At the hybrid DFT (HSE06) level, half-Heusler NbFeSb shows a calculated minimum direct band gap of 2.134 eV. According to r²SCAN+D3(BJ), PtTiNb2S8 in P3m1 (+2.4% biaxial strain in the (0001) plane) has a volume of 19.9 Å³/atom. According to DFT-PBEsol, Cs3BS2O in No. 6 has a highest phonon frequency at q = 0 for the cell used in the calculation of 1299 cm⁻¹. At the DFT-PBEsol level, Ge4C in No. 12 shows a volume of 17.9 Å³/atom. According to DFT-PBEsol, MgCdZnO3 in No. 160 has a compression modulus of 118 GPa. According to M06, Al2B6N5P3 in No. 156 has a calculated Eg of 1.93 eV. According to rVV10, BP in No. 187 (-3% axial strain in the [1-100] direction) has a lowest optical-branch frequency at the BZ center (negative for an imaginary mode) of 35.83 cm⁻¹. According to r²SCAN+D3(BJ), orthorhombic CdP2 (remark: without LO-TO splitting) has a highest optical phonon frequency at Γ of 471 cm⁻¹. In experiments on CdP2 (P43212), the highest zone-centre phonon is 465.7 cm⁻¹ (single crystal, infrared reflectance). At the vdW-DF3-opt2 level, GaAl2P3 in No. 44 (under 8 GPa) shows a volume of 19.0 Å³/atom. At the r²SCAN+D3(BJ)-ATM level, Zr2TaNbO8F2 in No. 3 (+1.5% equibiaxial strain in (001)) shows a strain-induced change in total energy of 5.904 meV atom⁻¹ and an average in-plane stress (σxx + σyy)/2 (tensile > 0) of 4.634 GPa. According to MACE-MPA-0 (machine-learned potential), ZrN in No. 189 has a volume of 13.3 Å³/atom. Experimentally, ZrN (Fm-3m) has a volume of 11.99 Å³/atom (diffraction). At the hybrid DFT (HSE06) level, Ba2ZrPbO6 in Fm-3m (-0.5% uniaxial strain along [111]) shows a calculated Eg of 3.87 eV.